Calculated properties

formula & space group & case & method & remark & calculated band gap [eV] & observed \\
\hline
AlBNP & P-6m2 & (0001) biaxial strain, ε$_∥$ = -2.4%, ε$_⊥$ = 0 & HSE06@PBE & - & 1.08 & - \\
GeBi$_4$Te$_7$ & P-3m1 & at 3 GPa & HSE06@PBE & doubtful: the step to a band edge, which was taken from another method's bands, may not hold here & 0.48 & GeBi4Te7 (layered, alternating Bi2Te3 quintuple and GeBi2Te4 septuple layers, PbBi4Te7 type, P-3m1) at ambient pressure: band gap 0.17 eV (single crystal, 23 K, ARPES) \\
In2AsSb & P-4m2 & at 4.5 GPa & RPBE & - & 0.00 & InAs0.50Sb0.50 (alloy, zinc blende, F-43m): band gap 0.11 eV (film, 5 K, magneto-infrared transmission) \\
ordered In$_{0.5}$Ga$_{0.5}$S & P-6m2 & at 2 GPa & GW (G0W0@PBE) & - & 1.83 & - \\